Benchmark for Er2O2S (P-3m1)

### Lattice constant a
| source | value | notes |
|---|---|---|
| lab | 3.76 Å | powder XRD |
| lab | 3.76 Å | La2O3 type |
| DFT (PBEsol) | 3.733 Å | calculated |

### Lattice constant c
| source | value | notes |
|---|---|---|
| lab | 6.552 Å | La2O3 type |
| DFT (PBEsol) | 6.487 Å | calculated |

### Density
| source | value | notes |
|---|---|---|
| lab | 8.16 g/cm³ | X-ray |
| DFT (r2SCAN) | 8.39 g/cm³ | calculated |
| DFT (PBEsol) | 8.454 g/cm³ | calculated |
| hybrid DFT (HSE06) | 8.38 g/cm³ | calculated |